[PBE0] sodium tetrahydridoborate (NaBH4) [P42/nmc]: heat of formation = -0.4 eV atom⁻¹ [measured: NaBH4 (Fm-3m): formation enthalpy = -188.6 kJ/mol (298 K)]
[r2SCANh] IrSe2 [Pnma]: heat of formation = -0.5 eV atom⁻¹
[HSE06] α-Na2B4O7 [P-1]: heat of formation = -2.5 eV atom⁻¹ [measured: formation enthalpy = -786.6 kcal/mol (298 K, crystalline)]
[MS2] fluorite cadmium difluoride [Fm-3m]: heat of formation = -2.1 eV atom⁻¹ [measured: formation enthalpy = -700.4 kJ/mol (298 K, fluorine bomb calorimetry)]
[r2SCANh] GGG (Gd3Ga5O12) [Ia-3d]: heat of formation = -2.8 eV atom⁻¹
[revPBE] holmium vanadate (HoVO4) [I41/amd]: heat of formation = -2.9 eV atom⁻¹
[PBEsol] Ag7PbP3S12 [P21/c]: heat of formation = -0.2 eV atom⁻¹
[r²SCAN] Heusler GaNbNi2 [Fm-3m]: heat of formation = -0.4 eV atom⁻¹
[r²SCAN] NbFeSb [F-43m]: heat of formation = -0.3 eV atom⁻¹
[PBE] lacunar spinel GaS8V4 [F-43m]: heat of formation = -0.9 eV atom⁻¹
[SCAN] AlNTi2 MAX phase: heat of formation = -1.3 eV atom⁻¹
[B3LYP] La3LuSe6 [Pnnm]: heat of formation = -2.3 eV atom⁻¹
[rev-vdW-DF2] A15 triniobium aluminide [Pm-3n]: heat of formation = -0.2 eV atom⁻¹ [measured: formation enthalpy = -77 kJ/mol (powder, 298 K, Knudsen effusion vapour pressure)]
[r²SCAN] A-type dipraseodymium trioxide: heat of formation = -3.5 eV atom⁻¹ [measured: formation enthalpy = -1810 kJ/mol (powder, 298.15 K, assessed solution calorimetry)]
[HSEsol] Ga3Ge2O10Pr3S3 [P-62c]: heat of formation = -2.3 eV atom⁻¹
[PET-OMATPES (a learned potential that was trained on r2SCAN), at its own relaxed structure and not DFT's] α-dirhodium trioxide: heat of formation = -0.9 eV atom⁻¹ [measured: Rh2O3 (phase not stated): formation enthalpy = -383 kJ/mol (298 K)]